CrPS4 [C2/m], -2.25% biaxial strain in the (001) plane, other dimensions held by rev-vdW-DF2 => mean distance to the nearest neighbour 2.106 Å, shortest distance from Cr to its first shell of neighbours 2.368 Å, longest distance from Cr to its first shell of neighbours 2.399 Å
Si2GeSn [No. 115], under biaxial strain of +2% in the (001) plane by DFT (PBEsol) => lattice constant a 4.156 Å, lattice constant c 5.683 Å, density 4.186 g/cm³, mean distance to the nearest neighbour 2.489 Å, shortest distance from Si to its first shell of neighbours 2.460 Å, longest distance from Si to its first shell of neighbours 2.578 Å
1T-SnSe2 [P-3m1], +1.5% uniaxial strain along [1-100], other dimensions held by B3PW91 => calculated smallest direct gap 1.703 eV [measured: unstrained SnSe2 (P-3m1): smallest direct gap = 1.62 eV (optical measurement)]
MnCaF4 [No. 140] by AM05+U => magnetic moment 0.83 μB/atom
Y2Mn2O7 [Fd-3m], spins ferromagnetic by PBE+U => magnetic moment 0.55 μB/atom [measured: Y2Mn2O7 (Fd-3m): saturation moment per atom = 0.4818 μB (powder, 5 K, magnetization versus field)]
LaSO [Cmce], +0.75% uniaxial strain along [100] by MACE-MPA-0 (machine-learned potential) => lowest optical phonon at the zone centre (negative if imaginary) 104.5 cm⁻¹
NbTiO4 [No. 119], +1.6% [110] uniaxial strain, lateral dimensions fixed by DFT (r2SCAN) => density of states within about 0.2 eV of the Fermi level 0.403 states/eV per atom, spin polarisation near the Fermi level 78.23 %, largest spin moment on one atom 0.522 μB, energy relative to the unstrained cell 2.327 meV/atom, uniaxial stress, positive in tension 4.239 GPa
CuCoRu2 [No. 25] by PET-OMat-S (machine-learned potential) => bulk modulus 202 GPa
4H-ZnS [P63mc], -1.5% biaxial strain in the (0001) plane by PET-OMat-S (machine-learned potential) => lowest optical phonon at the zone centre (negative if imaginary) 55.91 cm⁻¹
NaPO3 [No. 167], under biaxial strain of -3% in the (0001) plane by DFT-LDA => calculated smallest direct gap 3.837 eV
La2CoNi7Zn2 [P-6m2], +1% biaxial strain in the (0001) plane by PET-OMat-S (machine-learned potential) => volume 15.0 Å³/atom
YIn2N3 [P-3m1] by DFT (PBEsol) => calculated band gap 0.82 eV